Compound  Space group  Case  Method  Remark  Calculated band gap [eV]  experiment
rock-salt CdO  -  (0 0 1) slab, 4.7 Å film  RPBE  doubtful: the gap is so narrow that the bands may be crossed or inverted  0.11  bulk CdO (Fm-3m): optical gap = 2.1 eV (mostly optical data, may exceed electronic gap)
rhombohedral ZnSiN2  R3m  (11-20) slab, 9.1 Å film  GLLB-SC  -  2.74  -
AuZnGa  -  (10-10) surface slab, about 12 Å thick (on the ordered crystal's own axes)  PBEsol  -  0.00  -
cubic WO3  -  -  WC  -  0.59  WO3 (P21/c): band gap = 2.6 eV (bulk)
orthorhombic Si2CGe  Pmn2_1  (1 0 0) slab, 10.2 Å film  PW91  -  0.31  -
trigonal SnO2  P3_121  (0001) slab, 12.5 Å film  HSE06@PBE  -  3.13  bulk SnO2 (rutile, P42/mnm): band gap = 3.8 eV (powder, UV-vis-NIR diffuse reflectance)
monoclinic HfZr2SnSe8  C2/m  2D slab, 1 layer  PBE+D3(BJ)  doubtful: the gap is so narrow that the bands may be crossed or inverted  0.12  -
CaF2  Pnma  (001) surface, 3.5 Å film  PBE0@PBE  -  10.30  bulk CaF2 (fluorite, Fm-3m): band gap = 12.2 eV (low temperature)
rhombohedral RhPt  R-3m  (11-20) slab, 9.7 Å film  PBE  -  0.00  -
ferroelectric LiNbO3  -  (11-20) slab, 7.8 Å film  PBE  -  3.07  bulk LiNbO3 (R3c): band gap = 4.0 eV (approximate)
FeNiB2  Pmn21  (010) surface, 5.1 Å film  BLYP  -  0.00  -
TiSi2-type TiGe2  -  (1 0 0) slab, 3.7 Å film  LDA  -  0.00  bulk TiGe2 (Fddd): band gap = 0 eV (metallic, no gap)
Pb3Bi2Sb4Te12  -  2D slab  PBE  -  0.81  -
GaAlN2  P3m1  (11-20) surface, 7.9 Å film  HSE06@PBE  -  3.29  -
ThSe3  P21/m  -  LDA  -  0.92  -
InAl4P3As2  Cm  (010) surface, 8.0 Å film  PBE  -  1.33  -
tetragonal PbSn4  I-4m2  -  r²SCAN+SOC  -  0.00  -
orthorhombic AlTaO4  Pbcn  (0 1 0) slab, 16.9 Å film  HSE06@PBE  -  5.23  -
orthorhombic Zr2NiZnGe2  Immm  (0 1 0) slab, 5.7 Å film  PBEsol  -  0.00  -
baddeleyite (ZrO2)  -  -  PBE0@PBE  -  6.39  band gap = 5.5 eV
orthorhombic Na3PN2O6  Imm2  -  r²SCAN  -  2.71  -
SeS2  C2  -  HSE06@PBE  -  2.13  -
scheelite-type CaZnF4  -  (0 0 1) slab, 11.2 Å film  HSE06@PBE  -  7.30  -
triclinic BiSbP2O10  P-1  -  PBE  doubtful  1.42  -